r2SCAN predicts that TiO2 (space group I-42d) has a bulk modulus B of 110 GPa. In experiments on TiO2 (rutile, P42/mnm), the bulk modulus is 216 GPa. r2SCAN predicts that Na4WSe4S (space group P212121) has a theoretical density of 3.79 g/cm^3, an energy above the convex hull of competing phases of 38 meV atom⁻¹ and an energy of cohesion of 3.50 eV/atom. r2SCAN+rVV10 gives the (112) surface of CdZnB2As4 (space group I-42m) a surface energy per unit area of 0.8 J m⁻². r2SCAN+U predicts that Mg3MnO4 (space group Pm-3m) has a bulk modulus B of 161 GPa. r2SCAN+rVV10 gives WP2Se7 (space group P1) a net magnetization of 0.0 Bohr magnetons per atom. r2SCAN+rVV10 gives Sb2SiS6 (space group P-4) a net magnetization of 0.0 Bohr magnetons per atom. HSE06 gives MgWN2 (space group P63/mmc) a computed direct gap Eg^dir of 2.41 eV. r2SCAN predicts that chromium germanide (Cr7Ge) (space group Pm-3) (remark: the magnetic order is undecided) has a net magnetization of 0.3 Bohr magnetons per atom. r2SCAN+U gives a (001) slab of silver iron fluoride (AgFeF5) (space group C2/c) an ionization potential of 8.5 eV. r2SCAN predicts that ZnFe2GeN4 (space group P2221) has a computed direct gap Eg^dir of 0.89 eV. r2SCAN+rVV10 predicts that yttrium bismuth cobalt sulfide (YBiCoS5) (space group Pmc21) has a volume per atom of 19 Å^3/atom. r2SCAN gives intermetallic Nb5Ga3 (space group I4/mcm) a bulk modulus B of 176 GPa. r2SCAN predicts that magnesium chromium carbide (MgCr2C) (space group P63/mmc) has a bulk modulus B of 95 GPa. r2SCAN+rVV10 predicts that magnesium vanadium selenide (MgVSe2) (space group Pmma) has a bulk modulus B of 77 GPa. r2SCAN predicts that MnTlAs (space group P4/nmm) has a highest magnetic moment on any atom of 3.89 μB, a Js of 0.00 T, an absolute value of the spin polarization at EF of 0.00 % and a ferromagnetic stabilization energy relative to the lowest competing magnetic order of -364 meV per magnetic atom. r2SCAN+rVV10 predicts that yttrium scandium hafnium selenide (YScHfSe5) (space group Cmc21) has a volume per atom of 24 Å^3/atom. r2SCAN gives lithium iron copper arsenide (Li2FeCuAs2) (space group R3m) a ΔEf of -0.3 eV/atom. r2SCAN gives intermetallic CoPb (space group P4/nmm) a theoretical density of 10.53 g/cm^3, an energy above the convex hull of competing phases of 29 meV atom⁻¹, an energy of cohesion of 3.74 eV/atom and a density of states at the Fermi level of 0.57 per eV per atom. r2SCAN gives intermetallic CsTi3Bi5 (space group P6/mmm) a theoretical density of 7.72 g/cm^3, an energy above the convex hull of competing phases of -57 meV atom⁻¹, an energy of cohesion of 3.29 eV/atom and a density of states at the Fermi level of 0.53 per eV per atom. r2SCAN+U gives WO2 (space group P42/mnm) a volume per atom of 12 Å^3/atom. Experimentally, WO2 (P21/c) has a volume of 11.09 Å³/atom (diffraction). r2SCAN predicts that aluminum titanium nitride (AlTi2N3) (space group P3m1) has a theoretical density of 4.63 g/cm^3, an energy above the convex hull of competing phases of 120 meV atom⁻¹, an energy of cohesion of 6.27 eV/atom and a density of states at the Fermi level of 0.20 per eV per atom. r2SCAN gives intermetallic Cr5Sn (space group C2/m) a shear elastic modulus of 63 GPa and a Young's modulus E of 153 GPa. r2SCAN gives iron gallium oxide (Fe3GaO6) (space group Pna21) a shear elastic modulus of 73 GPa and a Young's modulus E of 193 GPa. PBE0 predicts that Si9CO20 (space group I-4) has a computed band gap of 8.5 eV.